First-principles data

compound & space group & system & method & E$_{vac}$ − E$_{VBM}$ [eV] & observed \\
\hline
C12H12BN8Tl & P-1 & (001) surface, ending in H (out of NH) over half a plane of C2H2, C, H, N (out of NH) and Tl, from the bulk band edges & HSE06 & 5.86 & - \\
molybdenum oxide (MoO$_{3}$) & Pc, No. 7 & (10$\bar{1}$) facet, terminated by half a layer of O over O, from the bulk band edges & HSE06 & 9.18 & MoO3 (Pnma): ionisation energy 9.5 eV \\
stannite Cu2HgGeS4 & I-42m & (101) surface, ending in half a plane of Hg over S, from the bulk band edges & HSE06 & 5.49 & - \\
Cu$_{2}$CdGeTe$_{2}$Se$_{2}$ & C2, No. 5 & (001) facet, terminated by half a layer of Cd over Te, from the bulk band edges & r²SCAN+rVV10 & 4.79 & - \\
magnesium hafnium fluoride (MgHfF$_{6}$) & Fm$\bar{3}$m, No. 225 & (100) facet, terminated by half a layer of F over MgHfF$_{4}$, from the bulk band edges & HSE06 & 11.97 & - \\
Sc$_{2}$(CN$_{2}$)$_{3}$ & R$\bar{3}$c, No. 167 & (01$\bar{1}$2) facet, terminated by N over C, from the bulk band edges & r²SCAN & 6.98 & - \\
K(H$_{2}$SO$_{4}$)(HSO$_{4}$) & P2$_{1}$/c, No. 14 & (010) facet, terminated by O over half a layer of S$_{2}$O$_{4}$, H, H, O and HO, from the bulk band edges & r²SCAN & 8.76 & - \\
stephanite (Ag$_{5}$SbS$_{4}$) & - & (100) facet, terminated by S over 2 Ag, from the bulk band edges & r²SCAN & 5.31 & - \\
Ga2AlSb3 & I-4m2 & (001) surface, ending in half a plane of Ga over Sb and Al, from the bulk band edges & r²SCAN+rVV10 & 4.60 & - \\
calcium indium niobium oxide (Ca$_{2}$InNbO$_{6}$) & P2$_{1}$/c, No. 14 & (001) facet, terminated by 2 O over InNb, from the bulk band edges & r²SCAN & 6.64 & - \\
barium indium tantalum oxide (Ba$_{2}$InTaO$_{6}$) & Fm$\bar{3}$m, No. 225 & (111) facet, terminated by half a layer of In over BaO$_{3}$, from the bulk band edges & HSE06 & 5.00 & - \\
tetragonal SrTiO$_{3}$ & I4/mcm, No. 140 & (101) facet, terminated by half a layer of SrO$_{3}$ over Ti, SrO$_{3}$ and Ti, from the bulk band edges & r²SCAN & 6.19 & SrTiO3 (cubic perovskite, Pm-3m): ionisation energy 7.5 eV ((001) face, photoelectron spectroscopy) \\
silver tantalum fluoride (AgTa$_{2}$F$_{12}$) & P$\bar{1}$, No. 2 & (100) facet, terminated by F over 2 F, from the bulk band edges & HSE06 & 11.00 & - \\
lanthanum molybdenum oxide (La$_{7}$Mo$_{7}$O$_{30}$) & R$\bar{3}$, No. 148 & (10$\bar{1}$0) facet, terminated by 2 O (out of 5 O) over 2 O (out of 3 O), La (out of LaO), LaO, Mo, Mo (out of MoO), O, O (out of MoO), O (out of LaO), O, O (out of 3 O), 2 O, 3 O (out of 5 O) and LaMo, from the bulk band edges & HSE06 & 4.92 & - \\
La$_{2}$N$_{2}$Se & C2/c, No. 15 & (001) facet, terminated by N over La, from the bulk band edges & HSE06 & 4.11 & - \\
As2O5 & P41212 & (101) surface, ending in As over O and O, from the bulk band edges & HSE06 & 9.32 & - \\